Simulation summary

Zn4InGaO7 [P63/mmc]; HSE03; theoretical E_g: 2.4 eV [observed: Zn4InGaO7 (amorphous): optical gap = 2.85 eV (298 K, nominal target composition, film Zn content differs, Tauc plot)]
TiGeO4 [No. 65]; HSE03; theoretical E_g: 2.6 eV
Hf3ZrO8 [I-42m]; HSE06@PBE; theoretical E_g: 6.4 eV
cubic strontium titanium trioxide; optB88-vdW; theoretical E_g: 1.8 eV [observed: band gap = 3.2 eV (cubic perovskite)]
hafnium(IV) selenide [No. 122]; HSE06@PBE; theoretical E_g: 3.0 eV [observed: HfSe2 (1T octahedral layered, P-3m1): band gap = 1.13 eV]
GeBiSbTe4, sheet, +3% biaxial strain in its plane; PBE; theoretical E_g: 0.2 eV
CdPbTe2 [P3m1], on the lattice of CdHgTe2; LDA; theoretical E_g: 0.0 eV
B1 aluminium nitride, -1% biaxial strain in the (111) plane; HSE06@PBE; theoretical E_g: 6.1 eV [observed: unstrained AlN (2H, P63mc): band gap = 6.2 eV (direct)]